orthorhombic SrPtSbAs in Amm2, #38 by BEEF-vdW (remark: doubtful: it includes the strain energy of another functional's geometry) => E_f -0.72 eV per atom
rhombohedral Au-In-Sn-Bi compound Au3InSnBi in R3, #146, neutral Sn-site vacancy (VSn), 24-atom simulation cell by r²SCAN => electronic density of states near the Fermi level (within about 0.4 eV) 0.377 states/eV per atom
hexagonal nickel molybdenum oxide (Ni2Mo3O8) in P63mc, #186, Al-for-Ni substitution (AlNi) (4-fold site), 1 out of 4 by HSE06 => calculated maximum gap around the Fermi energy 1.737 eV, calculated gap between the highest occupied and lowest unoccupied levels 0.623 eV, maximum atom-resolved spin moment 1.759 Bohr magnetons; vs experiment: undoped Ni2Mo3O8 (polar hexagonal A2Mo3O8 (kamiokite type), P63mc): band gap = 1.7 eV (single crystal, optical transmittance)
Ag-Cu compound Ag2Cu3, film with its surfaces parallel to the (101) planes, approximately 8 Å thick by rVV10 => electronic density of states near the Fermi level (within about 0.2 eV) 0.344 states/eV per atom
cubic zinc(II) oxide in F-43m, #216, Ta-for-Zn substitution (TaZn), 1 out of 16 by r²SCAN => unit-cell edge length a 4.638 Å, average of the 4 shortest interatomic distances from the doping site 1.872 Å, ΔV/V (per-atom volumes) 5.750 %
rhombohedral Ti-Co compound Ti4Co3 in R-3, #148, Sc-for-Ti substitution (ScTi) (next to 7 Co and 7 Ti), 1 out of 16 by r²SCAN => electronic density of states near the Fermi level (within about 0.4 eV) 0.756 states/eV per atom, spin polarisation in the vicinity of the Fermi level 36.75 %, net spin magnetization integrated over the cell 14.22 Bohr magnetons, maximum atom-resolved spin moment 1.337 Bohr magnetons
CoNi2Se4 in C2/m, (001) surface, 10.6 Å film by HSE06 => electronic density of states near the Fermi level (within about 0.2 eV) 0.478 states/eV per atom
Ca4La in R-3m by HSE06 => electronic density of states near the Fermi level (within about 0.4 eV) 1.057 states/eV per atom
MgHf2Ti3Ni6 in Immm by MACE-MPA-0 (machine-learned potential) => E_f -0.38 eV per atom
orthorhombic zirconium titanium gallium carbide (Zr2TiGaC) in Cmcm, #63 by r²SCAN => electronic density of states near the Fermi level (within about 0.4 eV) 0.699 states/eV per atom, E_mix (ref. Ti3GaC and Zr3GaC, both Cmcm) 46.94 meV/atom
tetragonal Cr-Ni compound CrNi4(110) surface in I4/m, #87, t_film = 11.7 Å by mBEEF (remark: doubtful: it includes the strain energy of another functional's geometry) => surface formation energy 2.70 J m-2
tetragonal La-Au-Ga compound La2Au3Ga5 in P-4m2, #115 by SCAN+rVV10 => electronic density of states near the Fermi level (within about 0.4 eV) 0.430 states/eV per atom
HgZn4SeTe4 in R3m by Stillinger-Weber (force field) (remark: without LO-TO splitting) => maximum zone-center phonon frequency (no LO-TO splitting) 301 1/cm
tetragonal calcium zirconium vanadium oxide (CaZrV2O8) in I-4m2, #119 by BEEF-vdW => compression modulus 126 GPa
B19 WIr in Pmma, #51 by r²SCAN+rVV10 => electronic density of states near the Fermi level (within about 0.2 eV) 0.590 states/eV per atom, Fermi-surface average of vF 5.997 10⁵ m/s
orthorhombic TaNb5Se24I2 in Cccm, #66 by r²SCAN => E_f -0.66 eV per atom
Hf2TaS5Te in P3m1, Cl substituting for S (site 4 of 5), 1 in 20 by HSE06+D3(BJ) => electronic density of states near the Fermi level (within about 0.4 eV) 0.320 states/eV per atom
trigonal ordered PdSe0.25S1.75 in P3m1, #156 by vdW-DF-C09 => electronic density of states near the Fermi level (within about 0.4 eV) 0.346 states/eV per atom
monoclinic YScFe2CGe2(010) surface in Cm, #8, t_film = 5.8 Å by GGA-PBEsol => electronic density of states near the Fermi level (within about 0.2 eV) 0.851 states/eV per atom, spin polarisation in the vicinity of the Fermi level -8.20 %, maximum atom-resolved spin moment 0.716 Bohr magnetons
LaMoO4F in C2/m, N substituting for O (site 1 of 3), 1 in 16 by HSE06 (remark: doubtful) => calculated maximum gap around the Fermi energy 2.426 eV
tetragonal YAlO2S in P4mm, #99, neutral O-site vacancy (VO), 40-atom simulation cell by sX-LDA => calculated gap between the highest occupied and lowest unoccupied levels 1.994 eV
Ca2ZrSnN4 in P2/m, neutral Ca interstitial, 32-atom cell by LDA => calculated maximum gap around the Fermi energy 1.178 eV, calculated gap between the highest occupied and lowest unoccupied levels 0.000 eV
tetragonal CaMgSi2P4(100) surface in I-4, #82, t_film = 15.8 Å by optB88-vdW => calculated VBM–CBM gap 0.75 eV
monoclinic Mg4Al2Ta2SeN7 in Cm, #8, dopants close together by HSE06 => calculated maximum gap around the Fermi energy 3.653 eV, calculated gap between the highest occupied and lowest unoccupied levels 0.000 eV
tetragonal Ta-Mn-Pt compound TaMnPt2 in I4/mmm, #139, Nb-for-Ta substitution (NbTa), 1 out of 9 by GGA-PBEsol => unit-cell edge length a 3.860 Å, c-axis lattice parameter 7.899 Å, average of the 12 shortest interatomic distances from the doping site 2.750 Å, ΔV/V (per-atom volumes) 0.046 %
LiCd3Ti4Al4Ga4 in Fmm2 by r²SCAN+SOC (remark: doubtful: it includes the strain energy of another functional's geometry) => E_f -0.28 eV per atom
cubic vanadium(001) surface in Fd-3m, #227, t_film = 4.6 Å by r²SCAN => work function Φ 3.65 eV; vs experiment: V (Im-3m): work function = 4.44 eV (contact potential)
orthorhombic Cd3S2Te in Imm2, #44 by r²SCAN => calculated minimum direct energy gap 0.971 eV
tetragonal Ca8As5Se in I-4, #82, neutral As self-interstitial (As_i), 28-atom simulation cell by r²SCAN => maximum atomic displacement in the host lattice 0.568 Å
monoclinic Ca-Au-In-Ga compound CaAuInGa in C2/m, #12 by r²SCAN => V/N 21.6 Å3/atom
monoclinic indium aluminum arsenide (InAl5As6) in C2, #5, (100) facet, t_film = 18.3 Å by r²SCAN => calculated minimum direct energy gap 1.335 eV
rhombohedral HgZn4S3Te2 in R3m, #160 by Stillinger-Weber (force field) => elastic constant C44 26.72 GPa, Hill-averaged Poisson ratio 0.332, longitudinal sound velocity vl (polycrystalline) 4.925 km/s, S-wave velocity of the polycrystalline material 2.470 km/s, θD from the mean sound velocity 284.4 K